First-principles data

Crystal & Space group & System & measured & Functional & Remark & Result \\
\hline
SrTh$_{2}$Pt$_{3}$ & Cmcm & (010) face & - & PBE & - & work function 2.43 eV \\
Pd3As2Se2 & P-3m1 & - & - & r2SCAN & - & density ρ 7.96 g/cm³; E$_{compound}$ − E$_{competing}$ phases 92 meV per atom; cohesive energy per atom 3.59 eV atom⁻¹; electronic DOS g(E$_{F}$) 0.48 per eV per atom \\
ferroelectric LiTaO$_{3}$ & R3c & (11$\bar{2}$0) face & - & band alignment in G0W0 (on r2SCAN's bands) & - & G₀W₀ ionisation potential (IP) 9.34 eV; G0W0 electron affinity of the most stable surface 3.43 eV \\
TmAlO$_{3}$ & P6$_{3}$/mmc & - & - & PBEsol, with faces that a learned potential relaxed and DFT didn't & - & nanoparticle formation energy ΔE$_{f}$ at a size of 5 nm, using slab models relaxed only with a machine-learned interatomic potential -3.258 eV atom⁻¹ \\
MgO & P63/mmc & - & MgO (Fm-3m): volume = 9.35 Å³/atom (300 K, diffraction) & r2SCAN & - & volume per atom 9.4 Å³ per atom \\
CuPO4 & C2/c & - & - & DD-r2SCANH with spin-orbit coupling & - & lowest direct band-to-band transition energy minus band gap in DD-r2SCANH 0.00 eV \\
Mg$_{2}$Pt & Pnma & (100) face & - & r2SCAN & - & work function 3.44 eV \\
PtSi$_{39}$ & I$\bar{4}$ & - & - & r2SCANh & - & enthalpy of formation 0.01 eV atom⁻¹ \\
Tl displaced from its lattice site in GaAs at +2.5% strain & - & - & - & PBEsol with the dimer method & - & E$_{a}$ (return) 0.0984 eV \\
AuSbTe & C2/c & - & - & HSE06 & - & calculated minimum direct band gap 0.70 eV \\
Ti–V$_{O}$ pair (threefold O site) in HfO$_{2}$ at Δμ(O) = −4 eV & - & - & - & HSE06 & - & trap depth of the first electron 2.48 eV; optical ionisation energy of the first captured electron 3.53 eV; defect correlation energy U 0.724 eV; E$_{B}$ 0.527 eV \\
GaAs containing 10^19.7 Be atoms/cm³, grown at 800 °C and anion richness 0.5 (0 = anion-poor, 1 = anion-rich) & - & - & - & VASP (PBEsol with hybrid band edges) & in holes, at the solubility limit & log10 doping limit (cm⁻³) 19.95 \\